{"compound": "VWCo2Si2", "space_group": "Pmc21", "method": "DFT (PBEsol)", "volume [A^3/atom]": 12}
{"compound": "Zr4C3N", "space_group": "Pm-3m", "method": "DFT (PBEsol)", "volume [A^3/atom]": 13}
{"compound": "monoclinic Sb₃AsTa₄O₁₆", "space_group": "P2, #3", "method": "MACE-MPA-0 (machine-learned potential)", "volume [A^3/atom]": 14}
{"compound": "Ge3Si5", "space_group": "Cm", "method": "AM05", "volume [A^3/atom]": 21}
{"compound": "Fe", "space_group": "Fm-3m", "method": "DFT (PBE)", "remark": "doubtful", "volume [A^3/atom]": 10, "lab value": "volume 11.58 Å³/atom (diffraction)"}
{"compound": "trigonal PdTeSe", "space_group": "P3m1, #156", "method": "PET-MAD-S 1.6 (machine-learned potential)", "volume [A^3/atom]": 23}
{"compound": "PdAu", "space_group": "R-3m", "method": "DFT (PBEsol)", "volume [A^3/atom]": 16}
{"compound": "rhombohedral lithium bismuthate", "space_group": "R-3c, #167", "method": "r2SCAN meta-GGA", "volume [A^3/atom]": 12}